gadolinium rhodium sulfide (GdRh<sub>2</sub>S) (space group Cmcm); DFT-r2SCAN; shear modulus G 39 GPa; E-modulus 103 GPa
EuPb3 (space group Pm-3m); r2SCAN+rVV10; max. atomic moment 6.89 μ_B; spontaneous magnetization 0.00 T; magnitude of the spin polarization at the Fermi level 0.0 %; energy of the lowest non-ferromagnetic order relative to the ferromagnetic state -23 meV per magnetic atom
P4S5 (space group P21); r2SCAN+D4; volume per atom 24.6 Å³/atom [measured: P4S5 (P21/m): volume 23.20 Å³/atom (diffraction)]
sodium cadmium sulfide (Na<sub>2</sub>CdS<sub>2</sub>) (space group C2/c); DFT-r2SCAN; magnetic moment 0.00 Bohr magnetons per atom
cesium potassium gold oxide (CsK<sub>2</sub>AuO<sub>2</sub>) (space group Pnma); DD-r2SCANH with spin-orbit coupling; difference between the lowest direct and fundamental band gaps (E<sub>dir</sub> − E<sub>g</sub>) in DD-r2SCANH 0.07 eV
β-BaZn<sub>2</sub>P<sub>2</sub>; DFT-HSE06; formation enthalpy -0.79 eV atom⁻¹
lithium rhodium niobium oxide (LiRh<sub>2</sub>NbO<sub>6</sub>) (space group C2/m); DFT-r2SCAN; magnetic moment 0.00 Bohr magnetons per atom
manganese ruthenium oxide (MnRuO<sub>4</sub>) (space group P-42<sub>1</sub>m); r2SCAN+U; theoretical energy gap 0.00 eV